{"formula": "ordered In₀.₈Ga₀.₂P₀.₂As₀.₈", "sg": "Imm2", "case": "ε = -2.4% along [010], all other strain components zero", "xc": "BEEF-vdW", "computed band gap [eV]": 0.00}
{"formula": "RuCuIr₂", "sg": "Fm-3m", "xc": "DFT-LDA", "computed band gap [eV]": 0.00}
{"formula": "Mn₃Ga₂Al", "sg": "Cmmm", "xc": "DFT (PBEsol)", "computed band gap [eV]": 0.00}
{"formula": "Y₂NiZnSi₂", "sg": "Pmm2", "xc": "HISS", "computed band gap [eV]": 0.00}
{"formula": "RhCu₂Ag₂", "sg": "C2/m", "xc": "HSE12s", "computed band gap [eV]": 0.00}
{"formula": "ZrTiSb", "sg": "P4/nmm", "xc": "r2SCAN meta-GGA", "computed band gap [eV]": 0.00}
{"formula": "LaLuNb2O8", "sg": "Cm", "case": "-1% biaxial strain in the (001) plane", "xc": "mBEEF", "computed band gap [eV]": 3.38}
{"formula": "calcium titanium trioxide (CaTiO₃)", "sg": "Imma", "xc": "r2SCAN meta-GGA", "computed band gap [eV]": 2.64, "experiment": "CaTiO3 (orthorhombic perovskite, Pnma): band gap = 3.5 eV"}
{"formula": "Hf₂ZrGeO₈", "sg": "C222", "xc": "evGW0@PBEsol", "computed band gap [eV]": 6.04}
{"formula": "LaZnGe", "sg": "P-6m2", "xc": "HSEsol", "computed band gap [eV]": 0.00}
{"formula": "titanium disulphide (TiS₂)", "sg": "P6₃mc", "case": "biaxially strained by +0.8% in the (0001) plane", "xc": "OFR2", "computed band gap [eV]": 0.24, "experiment": "unstrained TiS2 (C6, P-3m1): optical gap = 0.7 eV (298 K, Ti1+xS2, x near 0)"}
{"formula": "ordered Mg₀.₅Zn₀.₅I", "sg": "P6₃/mmc", "case": "lattice fixed to that of MgHgI₂", "xc": "DFT-LDA", "computed band gap [eV]": 2.09}
{"formula": "SrRu₂Ga₃", "sg": "P6/mmm", "xc": "HSE06 hybrid DFT", "computed band gap [eV]": 0.00}
{"formula": "ZrRh2", "sg": "Fd-3m", "xc": "HSE12s", "computed band gap [eV]": 0.00}
{"formula": "Y2IrAuC", "sg": "P4/mmm", "xc": "HSE06 hybrid DFT", "computed band gap [eV]": 0.00}
{"formula": "KI2", "sg": "P-1", "xc": "PBEsol+D3", "computed band gap [eV]": 1.76}
{"formula": "K2Na2GeO4", "sg": "C2/m", "case": "on the lattice of K2Na2SnO4", "xc": "r2SCAN-L", "computed band gap [eV]": 0.84}
{"formula": "ordered GaP₀.₂As₀.₂Sb₀.₆", "sg": "R3m", "xc": "r2SCAN meta-GGA", "computed band gap [eV]": 0.00}
{"formula": "SrGa2SiN4", "sg": "I-42m", "case": "on the lattice of CaGa2SiN4", "xc": "HSE06 hybrid DFT", "computed band gap [eV]": 2.81}
{"formula": "Au₃In", "sg": "Pmm2", "case": "lattice fixed to that of Au₃Ag", "xc": "HSE06 hybrid DFT", "computed band gap [eV]": 0.00}
{"formula": "La₂PtPdP₂", "sg": "P-6m2", "case": "+2% equibiaxial strain in (0001), other strain components zero", "xc": "SOGGA", "computed band gap [eV]": 0.00}
{"formula": "ordered NaIn₀.₅Ga₀.₅S₂", "sg": "I-4", "xc": "r2SCAN meta-GGA", "computed band gap [eV]": 2.84}
{"formula": "Cs2BaH4", "sg": "I4/mmm", "xc": "HSE06 hybrid DFT", "computed band gap [eV]": 3.44}
{"formula": "MgCd₂S₃", "sg": "P-3m1", "case": "biaxially strained by -1% in the (0001) plane", "xc": "WC", "computed band gap [eV]": 0.72}